Simulation summary

Formula; Symmetry; System; Functional; Result; measured
Mn2CoNiP2; P2_1/m, #11; +1.5% shear strain between [001] and [010]; SevenNet-0 (machine-learned potential); "strain energy per atom 0.497 meV/atom; shearing stress (τ) 0.938 GPa"; -
wurtzite InN; P63mc; -; PW91; compression modulus 115 GPa; bulk modulus = 144 GPa (wurtzite, X-ray diffraction)
SnTiO3; Amm2, #38; at 5 GPa; PET-OMAD-S (machine-learned potential); V/N 11.9 A^3/atom; -
SnSi3C4; P-43m, #215; +1.6% uniaxial strain along [111]; DFT-LDA; "unit-cell parameter a 4.510 Å; mass density 4.545 g/cm3; ⟨dNN⟩ 1.928 Å; minimum first-shell distance around Sn 2.094 Å; maximum distance from Sn to its first-shell neighbors 2.105 Å; average Poisson strain -0.203 %"; -
In3AlAsSb3; R3m; -; PET-OMat-S (machine-learned potential); "Hill-averaged shear modulus GH 12.47 GPa; Young's modulus (Voigt–Reuss–Hill average) 34.56 GPa; single-crystal elastic constant C11 70.24 GPa; single-crystal elastic constant C12 35.30 GPa; single-crystal elastic constant C13 45.51 GPa; single-crystal elastic constant C33 61.99 GPa"; -
WN; P63mc; -; SevenNet-l3i5 (machine-learned potential); compression modulus 293 GPa; WN (P-6m2): bulk modulus = 383 GPa
bcc lanthanum metal; -; at 4 GPa; DFT-LDA; "average DOS within approximately ±0.2 eV of the Fermi level 2.637 states/eV per atom; average Fermi velocity 3.571 10⁵ m/s"; -
HfTiAg; I4mm; -1% biaxial strain in the (100) plane; GGA-PBEsol; "lattice constant c 11.47 Å; mass density 10.28 g/cm3; ⟨dNN⟩ 2.833 Å; minimum first-shell distance around Ag 2.806 Å; maximum distance from Ag to its first-shell neighbors 3.099 Å; strain perpendicular to the (100) plane 0.949 %"; -
BaHfSn2O7; Imma, #74; on the lattice of BaHfTi2O7; GGA-PBEsol; computed minimum vertical band gap 2.754 eV; -
PbGeSi4N8; I-4, #82; -; GFN1-xTB (tight binding); V/N 11.6 A^3/atom; -
La2ScAl3O9; Cmmm, #65; -; GGA-PBE; "mass density 5.733 g/cm3; ⟨dNN⟩ 2.013 Å; unit-cell parameter a 5.317 Å; b-axis lattice constant 15.88 Å; lattice constant c 3.757 Å; avg. NN distance at the Sc site (12 neighbors) 2.610 Å"; -
BaVO2S; Pmm2; +2.25% uniaxial strain along [010], other dimensions held; rev-vdW-DF2; net magnetization 0.17 μB per atom; -